Simulation summary

PBE+D3(BJ) predicts that Mg2Zn3Te5 [R3m] has a calculated VBM–CBM gap of 1.45 eV. MACE-MPA-0 (machine-learned potential) predicts that cubic WC ((110) biaxial strain, ε_∥ = -1.5%, ε_⊥ = 0) has a lowest zone-centre optic mode frequency (negative when imaginary) of 103.9 cm-1. MACE-MPA-0 (machine-learned potential) gives Cu2InGaO4 [P-3m1] a formation energy of -1.33 eV/atom. LDA predicts that TiMo3N4 [P-3m1] (+1% equibiaxial strain in (0001)) has an electronic DOS in a window of about ±0.2 eV centered on the Fermi energy of 0.418 states/eV per atom, a strain energy per atom of 3.945 meV/atom and a mean in-plane stress (negative in compression) of 7.073 GPa. r2SCAN predicts that NaLiMg2F6 [Amm2] (-1% biaxial strain in the (100) plane) has a longest Li bond length in the first coordination shell of 1.977 Å. LDA gives wurtzite BN (under 8 GPa pressure) a static relative permittivity of 6.6. Measurements on BN (cubic) at ambient pressure find a static permittivity of 7.1 (polycrystal, 298 K, hot-pressed compact of crystallites, infrared reflectivity oscillator analysis). SevenNet-l3i5 (machine-learned potential) gives PtNi3Ge2Si2 [P4mm] (-3% equibiaxial strain in (001)) a strain energy per atom of 11.98 meV/atom and a mean in-plane stress (negative in compression) of -4.912 GPa. SevenNet-l3i5 (machine-learned potential) gives SrZrO3 [Amm2] a formation energy of -3.20 eV/atom. When SrZrO3 (orthorhombic perovskite, Pnma) is measured, the formation enthalpy is -1768 kJ/mol (powder, 298.15 K, emf third-law analysis combined with binary oxide data). vdW-DF-cx predicts that AlGaNAs [P-6m2] has a lowest zone-centre optic mode frequency (negative when imaginary) of -195.7 cm-1. optB88-vdW predicts that In2PAs [Ima2] has a calculated VBM–CBM gap of 0.00 eV. PBE predicts that face-centered cubic Cu has a V/N of 12.1 Å^3/atom. Experiment gives it a volume of 11.60 Å³/atom (diffraction). PBEsol gives Mg2SSe [P3m1] (+2% uniaxial strain along [0001], other dimensions held) an average nearest-neighbor distance of 2.495 Å, a minimum distance from S to its nearest neighbors of 2.469 Å and a longest S bond length in the first coordination shell of 2.491 Å. r2SCAN+D3(BJ) gives GaAlNP [Pmm2] (+2% equibiaxial strain in (001)) a V/N of 15.2 Å^3/atom. Stillinger-Weber (force field) gives Cd3SSe2 [I-4m2] a C44 of 38.97 GPa, a Poisson's ratio ν_H in the Hill approximation of 0.246, a v_L (polycrystal) of 4.312 km/s, a v_t (polycrystal) of 2.504 km/s and a θ_D^el of 276.7 K. optB88-vdW gives Li2TaVO6 [R3] (+1% [0001] uniaxial strain) a calculated E_g (direct) of 2.487 eV. PBEsol predicts that ZrSiC2 [P63mc] has a formation energy of 0.00 eV/atom. PBEsol gives Hf2Zr5N7 [C2/m] (+1.2% biaxial strain in the (010) plane) a V/N of 11.9 Å^3/atom. PBE+D3(BJ) predicts that SbB3N4 [Pmm2] has a V/N of 13.1 Å^3/atom. LDA+U gives Pb2FeBiO6 [Fm-3m] (remark: not the ground state) a maximum spin magnetic moment on a single atom of 3.229 μ_B. PBE predicts that ScNbO4 [Cmmm] (-2.4% equibiaxial strain in (010)) has a longest Nb bond length in the first coordination shell of 2.010 Å and a (010) out-of-plane strain of 1.142 %. PBE gives TaVO5 [I4mm] (using the TaNbO5 cell parameters) an average nearest-neighbor distance of 1.880 Å and an avg. NN distance at the V site (5 neighbors) of 1.872 Å. PBEsol predicts that AuAlGa [F-43m] has a lowest zone-centre optic mode frequency (negative when imaginary) of 159.3 cm-1. GFN1-xTB (tight binding) predicts that PbSi2N4 [I-42d] has an average electron effective mass of 0.56 m_0. MACE-MPA-0 (machine-learned potential) gives Zr2Si3O10 [C2] a Hill shear modulus of 14.90 GPa, a Hill-averaged Young's modulus of 40.46 GPa, a Poisson's ratio ν_H in the Hill approximation of 0.357, a v_L (polycrystal) of 6.328 km/s, a v_t (polycrystal) of 2.980 km/s and a θ_D^el of 328.3 K.